formula	symmetry	case	method	remark	result	experiment
TiMoSe2S2	No. 187	(0001)-plane biaxial strain: -2%	PBE+D3(BJ)	-	out-of-plane strain normal to (0001) 1.124 %	-
strontium stannate	No. 127	biaxially strained by -2.25% in the (001) plane, cell otherwise fixed	HSE06@PBE	-	calculated band gap Eg 3.4 eV	unstrained SrSnO3 (Pnma): band gap 4.0 eV (approximate value)
GaTeCl	-	nanosheet	PBE0@PBE	-	calculated minimum direct band gap 3.850 eV	-
cobalt(II) fluoride	No. 136	-	mBJ	-	magnetization M 0.0 μ_B/atom	-
BaBiO3	Pm-3m	started as R32	DFT-PBEsol	-	cell volume per atom 17 Å³ per atom	BaBiO3 (C2/m): volume 16.35 Å³/atom (diffraction)
Tl2Te5	No. 87	-	LAK	-	cell volume per atom 40 Å³ per atom	-
NaMo3O9	No. 191	-	DFT-PBEsol	without LO-TO splitting	highest Γ-point phonon frequency 858 cm^-1	-
IrCo2	No. 164	uniaxial strain ε = +2.4% along [0001]	DFT-PBEsol	not the ground state	mean transverse strain ε_trans -0.403 %	-
bismuth oxyselenide	No. 139	uniaxial strain ε = -1.5% along [001]	PBE+D3(BJ)	-	lowest optical phonon frequency at Γ (imaginary shown as negative) 44.64 cm^-1	-
LiSbSe2	No. 166	-	DFT-PBEsol	without LO-TO splitting	highest Γ-point phonon frequency 246 cm^-1	-
ScCuSTe	No. 25	-	PET-OMat-S (machine-learned potential)	without LO-TO splitting	highest Γ-point phonon frequency 377 cm^-1	-
Hf2ZrC3	No. 12	-	DFT (LDA)	-	calculated band gap Eg 0.0 eV	-